Calculated properties

Experiment gives BiPS4 (Ibca) a volume of 24.13 Å³/atom (diffraction). Calculations on tetragonal BiPS4 [I-4, no. 82] with DFT (LDA) yield a cell volume per atom of 23 Å3/atom.

With PBEsol+U, we obtain for rutile NiF2 [P42/mnm] a net magnetization of 0.0 μB/atom.

With PBE+D3(BJ), we obtain for trigonal V2Mo2S7Te [P3m1, no. 156] (under biaxial strain of +2% in the (0001) plane) a (0001) out-of-plane strain of -1.264 %.

With DFT-PBE, we obtain for monoclinic AlIn2PAs2 [Cm, no. 8] (3 GPa) a calculated band gap of 1.0 eV.

With DFT-PBEsol, we obtain for Zr2Ti2CrN5 [Immm] (+3% uniaxial strain along [100]) a lattice parameter a of 3.170 Å, a unit-cell parameter b of 4.347 Å, a c lattice constant of 15.20 Å, a calculated density of 6.346 g/cm3, a mean nearest-neighbor separation of 2.148 Å and a smallest first-neighbour distance of chromium of 2.170 Å.

Calculations on a 2D form of In2TeSe with DFT-HSE06 yield a calculated band gap of 1.9 eV.

With PBEsol+D3, we obtain for trigonal ZnCdS2 [P3m1, no. 156] (under biaxial strain of +1.5% in the (11-20) plane) a CBM effective mass of 0.14 mₑ.

With TASK, we obtain for orthorhombic Zn3MnSeTe3 [Amm2, no. 38] a largest on-site spin moment of 4.444 μ_B.

Calculations on triclinic AlIn3As4 [P1, no. 1] (Cm ordered phase, 42% dissimilar pairs) with HSE06@PBE yield a calculated band gap of 0.8 eV.

With PET-MAD-S 1.6 (machine-learned potential), we obtain for tetragonal LiRbGe2Cl6 [P4/mmm, no. 123] (3 GPa) a cell volume per atom of 26 Å3/atom.

With DFT-PBE, we obtain for rhombohedral TaLi2SbO6 [R-3, no. 148] (remark: doubtful) a lowest Γ-point phonon frequency excluding acoustic modes (imaginary reported as negative) of -89.76 cm^-1.

With rVV10, we obtain for cubic VNb [Pm-3m, no. 221] (with the lattice vectors of NbW) a N(E) within ~0.2 eV of E_F of 2.027 states/eV per atom, a mean magnitude of the group velocity on the Fermi surface of 3.733 10⁵ m/s and a largest on-site spin moment of 0.000 μ_B.

Calculations on tetragonal AlTiC2 [P4/mmm, no. 123] with DFT-PBEsol yield a lowest Γ-point phonon frequency excluding acoustic modes (imaginary reported as negative) of 212.9 cm^-1.

Calculations on YPt2CdP [P4/nmm] with DFT-r2SCAN yield a formation energy of -0.7 eV per atom.

Calculations on BaCaTi2O6 [P4/mmm] with DFT-PBE yield a formation energy of -3.0 eV per atom.

With DFT (LDA), we obtain for Zn3S2Te [P3m1] (+2% biaxial strain in the (0001) plane, other dimensions held) an E_strained − E_unstrained of 8.006 meV atom⁻¹ and an avg. in-plane stress (+ = tension) of 3.084 GPa.

When ZnSe (F-43m) is measured, the volume is 22.55 Å³/atom (diffraction). Calculations on hexagonal ZnSe [P6222, no. 180] with DFT-PBEsol yield a cell volume per atom of 20 Å3/atom.

With DFT-PBEsol, we obtain for a 2D form of Ti2Cl3Br3 (ε_biax = +1% in plane) a largest on-site spin moment of 0.733 μ_B, an E_strained − E_unstrained of 0.273 meV atom⁻¹ and an average in-plane stress (tensile positive) of 0.376 N/m.

Calculations on TiHfCN [Pm] (-0.8% uniaxial strain along [001]) with DFT-r2SCAN yield a lattice parameter a of 6.311 Å, a unit-cell parameter b of 4.426 Å, a c lattice constant of 6.985 Å, a calculated density of 9.570 g/cm3, a mean nearest-neighbor separation of 2.181 Å and a smallest first-neighbour distance of hafnium of 2.179 Å.

Calculations on orthorhombic Ta2O5 [Cmmm, no. 65] (under biaxial strain of -1% in the (001) plane) with mBJ (remark: doubtful) yield a CBM effective mass of 0.53 mₑ.

In experiments on unstrained CoLiO2 (rhombohedral layered, R-3m), the highest zone-centre phonon is 595 cm⁻¹ (Raman spectroscopy). Calculations on layered CoLiO2 [R-3m, no. 166] (under biaxial strain of +1% in the (0001) plane) with DFT-PBE (remark: without LO-TO splitting) yield a highest Γ-point phonon frequency of 561 cm^-1.

With DFT-r2SCAN, we obtain for defect chalcopyrite Ga2CdSe4 [I-4, no. 82] (under biaxial strain of +2% in the (110) plane) a directional harmonic mean hole mass ⟨1/m_h*⟩⁻¹ of 0.378 mₑ, an E_strained − E_unstrained of 4.610 meV atom⁻¹ and an avg. in-plane stress (+ = tension) of 1.499 GPa.

With DFT-PBEsol, we obtain for orthorhombic Co2PdB [Pnma, no. 62] a formation energy of -0.2 eV per atom.

Calculations on trigonal In4Te2SeS [P3m1, no. 156] with DFT (LDA) yield a cell volume per atom of 30 Å3/atom.

Measurements on FeLaO3 (orthorhombic perovskite, Pbnm setting, Pnma) find a density of 6.656 g/cm³ (X-ray density). Calculations on rhombohedral FeLaO3 [R-3c, no. 167] (antiferromagnetic order between adjacent (0001) planes) with DFT-PBEsol yield a lattice parameter a of 5.506 Å, a c lattice constant of 13.56 Å, a calculated density of 6.832 g/cm3 and a mean nearest-neighbor separation of 2.065 Å.

Calculations on trigonal Sc2GaN3 [P-3m1, no. 164] with DFT-PBE yield a formation energy of -1.2 eV per atom.

Calculations on monoclinic MgCdCl4 [C2/m, no. 12] with r2SCAN+D3(BJ) yield a formation energy of -1.8 eV per atom.

Calculations on a 2D form of ScSbSeTe2 with DFT-HSE06 (remark: doubtful) yield an E_vac − E_CBM of 5.0 eV.

With AM05, we obtain for Hf2ZrNbO8 [Pmm2] (remark: doubtful) a N(E) within ~0.4 eV of E_F of 0.256 states/eV per atom.

When Se0.5Te0.5 (alloy, P3121) is measured, the optical gap is 0.75 eV (approximate, nominal composition, optical absorption). Calculations on trigonal TeSe [P3221, no. 154] with GW (G0W0@PBE) yield a calculated band gap of 0.4 eV.

Experiment gives unstrained As2Se3 (phase not stated) a smallest direct gap of 2.2 eV (single crystal, optical absorption and photoconduction). Calculations on monoclinic As2Se3 [C2/m, no. 12] (under biaxial strain of +1% in the (100) plane) with HSE06@PBE yield a calculated lowest direct bandgap of 1.083 eV.

Calculations on tetragonal BiCo2NaO6 [P4mm, no. 99] with PBE+U yield a lattice parameter a of 5.186 Å and a c lattice constant of 4.745 Å.